Simulation summary

Crystal & Space group & Case & Theory & Calculated band gap [eV] & experiment \\
\hline
AlAgRu4Mo2 & R-3m, rhombohedral & in the Mo2Ru4CuAl lattice & PBEsol & 0.00 & - \\
MgLiNaSe2 & P3m1, trigonal & - & PBEsol & 2.07 & - \\
MgZn3S4 & P-43m & - & evGW0@PBEsol & 3.73 & Zn0.75Mg0.25S (alloy, P63mc): band gap 3.95 eV (film, 300 K, optical transmission) \\
ZnIn2ZrN4 & I-4 & - & PBEsol0 & 3.18 & - \\
BiPtTe & Pmn21, orthorhombic & +2.4% strain along the [001] axis, no transverse cell relaxation & MVS & 0.00 & unstrained BiPtTe (pyrite type): band gap 0 eV (a metal, no gap) \\
SnGa2Rh2 & P-3m1, trigonal & - & r2SCAN & 0.00 & - \\
Sr2Ba2As2O & I4/mmm, tetragonal & - & optB88-vdW & 0.56 & - \\
cadmium carbodiimide (CdCN2) & R-3m, rhombohedral & under biaxial strain of -0.5% in the (0001) plane & evGW0@r2SCAN & 4.12 & - \\
Al2InAs2Sb & P3m1, trigonal & - & QSGW & 1.53 & - \\
SrSe2 & C2/c, monoclinic & - & AM05 & 0.32 & - \\
InAu2Al & P4/mmm & - & HISS+SOC & 0.00 & - \\
RbKH2I4 & I222 & - & LDA & 3.64 & - \\
LaLuP2 & R-3m & - & PBEsol & 0.00 & - \\
Al3Li & Cmmm, orthorhombic & in the ZnAl3 lattice & HSE06 & 0.00 & - \\
LuAcS3 & Cmcm, orthorhombic & - & HSE06 & 1.76 & - \\
Sr3K3P2Sb & P-62m, hexagonal & - & GW (G0W0@HSE06) & 1.27 & - \\
HgAu2Pt & Cmm2, orthorhombic & - & HISS & 0.00 & - \\
PtAgCu & I4mm & on the lattice of AuAgCu & HISS+SOC & 0.00 & - \\
In2CrSbO8 & Cmmm, orthorhombic & in the MoIn2SbO8 lattice & M06-SX & 1.57 & - \\
KIn2Cu3P2 & R-3m & on the lattice of KNa2Cu3P2 & r2SCAN+rVV10 & 0.00 & - \\
RbLiBr2 & Immm & - & TASK & 7.45 & - \\
ordered Cs0.5RbNa1.5As & R-3m, rhombohedral & - & HSE06 & 0.68 & - \\
CuSi2 & P4/mmm, tetragonal & - & HSE06 & 0.00 & - \\
CoAuNa2O4 & Cm, monoclinic & - & r2SCAN & 1.53 & - \\